First-principles data

| Crystal | Symmetry | Case | measured | Theory | Remark | Result |
|---|---|---|---|---|---|---|
| 6H-silicon carbide | P6_3mc | - | volume = 10.36 Å³/atom (6-layer polytype, diffraction) | GGA-PBEsol | - | cell volume per atom 10.4 A^3/atom |
| SnSiO4 | I-4m2 | - | - | rigid-ion Morse (force field) | - | cell volume per atom 11.1 A^3/atom |
| Ge5SiN8 | F-43m | - | - | GGA-PBEsol | - | harmonic mean of the directional hole effective masses 0.697 m_e |
| Zn2MgO3 | Cmc2_1 | -1% strain applied along the [010] axis | - | GGA-PBEsol | - | unit-cell parameter a 3.275 Å; unit-cell edge length b 16.66 Å; c-axis lattice parameter 5.200 Å; D_calc 4.753 g/cm^3; mean nearest-neighbour distance 1.967 Å; shortest bond length from Zn to its first coordination sphere 1.966 Å |
| Al2GaN3 | P3m1 | (11-20) biaxial strain, ε_∥ = +2%, ε_⊥ = 0 | - | PET-OMat-S (machine-learned potential) | - | energy difference ΔE with respect to the unstrained lattice 12.06 meV/atom; direction-averaged in-plane stress σ_ip (positive for tension) 8.456 GPa |
| GeSi5N8 | Pm | -0.8% biaxial strain in the (010) plane | - | DFT-LDA | - | energy difference ΔE with respect to the unstrained lattice 2.396 meV/atom; direction-averaged in-plane stress σ_ip (positive for tension) -4.397 GPa |
| ZnCdSSe | P3m1 | (0001) biaxial strain, ε_∥ = +2.4%, ε_⊥ = 0 | - | SevenNet-0 (machine-learned potential) | - | lowest ω_opt(Γ) (< 0 if imaginary) 52.16 cm⁻¹ |
| Re2YSiC | Cmcm | at a pressure of 2 GPa | - | GGA-PBE | - | unit-cell parameter a 3.930 Å; unit-cell edge length b 10.87 Å; c-axis lattice parameter 7.260 Å; D_calc 10.74 g/cm^3; mean nearest-neighbour distance 2.200 Å; shortest bond length from Y to its first coordination sphere 2.714 Å |
| Hf2TiNiSi4 | Pm | - | - | DFT-LDA | - | computed electronic band gap 0.00 eV |
| HfWS3Se | P3m1 | - | - | r2SCAN+rVV10 | - | E_f -1.16 eV atom⁻¹ |
| hexagonal diamond silicon | - | +0.8% strain applied along the [0001] axis | - | GGA-PBEsol | - | lowest ω_opt(Γ) (< 0 if imaginary) 97.83 cm⁻¹ |
| Mg6LuSc | P-6m2 | +1.8% shear strain between [11-20] and [0001] | - | GGA-PBEsol | - | computed electronic band gap 0.00 eV |
| stannite Cu2CdGeSe4 | I-42m | -3.6% biaxial strain in the (001) plane | - | PBEsol+U | - | cell volume per atom 22.1 A^3/atom |
| BiSb3Se3Te3 | R3m | - | - | PBE+D3(BJ) | - | cell volume per atom 29.2 A^3/atom |
| AlInSc2O6 | P-6m2 | at the lattice parameters of Sc2YAlO6 | - | SCAN | - | harmonic mean of the directional hole effective masses 1.317 m_e |
| MoWO2S2 | P-6m2 | - | - | PBE+D3(BJ) | - | E_f -1.29 eV atom⁻¹ |
| tetragonal lead titanate | - | +0.8% strain applied along the [001] axis | - | GGA-PBE | - | computed electronic band gap 1.94 eV |
| BC8 tin | - | - | - | r²SCAN | - | N(E) within ~0.2 eV of E_F 0.214 states/eV per atom |
| Nb2Ti3ZrN6 | P4/mmm | - | - | PET-OMat-S (machine-learned potential) | without LO-TO splitting | highest optical phonon frequency at Γ 604 cm⁻¹ |
| TlNb4O5F | P4/mmm | - | - | r²SCAN | - | cell volume per atom 13.4 A^3/atom |
| AlBP2 | P-4m2 | - | - | revPBE | without LO-TO splitting | highest optical phonon frequency at Γ 659 cm⁻¹ |
| PdTiZr2Si4 | Pm | +4.5% strain applied along the [001] axis | - | AM05 | - | N(E) within ~0.2 eV of E_F 0.435 states/eV per atom |
| Ru2BaP2 | I4/mmm | - | - | MACE-MPA-0 (machine-learned potential) | - | cell volume per atom 20.3 A^3/atom |
| In4TeSeS2 | - | two-dimensional (2D) nanosheet | - | r²SCAN | - | harmonic mean of the directional hole effective masses 0.258 m_e |